Co₃NiSi₈ (space group I4/mmm), -1% biaxial strain in the (001) plane; DFT (PBE); volume 12.9 Å³ per atom
PbSc₂B₂O₇ (space group R32), -1% uniaxial strain along [0001]; PET-OMAD-S (machine-learned potential); volume 16.5 Å³ per atom
ordered MoS₀.₅Se₁.₅ (space group P3m1), +1% biaxial strain in the (0001) plane; rev-vdW-DF2; volume 20.1 Å³ per atom
SrAg₄CdO₄ (space group C2); MACE-MPA-0 (machine-learned potential); volume 19.2 Å³ per atom
6H-SiC (space group P6₃mc), +4.5% biaxial strain in the (0001) plane; DFT (PBEsol); volume 11.2 Å³ per atom; vs experiment: unstrained SiC (6-layer polytype, P63mc): volume 10.36 Å³/atom (diffraction)
PbGe₂SiO₈ (space group P2); SevenNet-l3i5 (machine-learned potential); volume 10.2 Å³ per atom
AsTaO₄ (space group Pnna); DFT (PBE); volume 13.8 Å³ per atom
Zr₂Ge₂SeO (space group P4mm); DFT (PBE); volume 17.4 Å³ per atom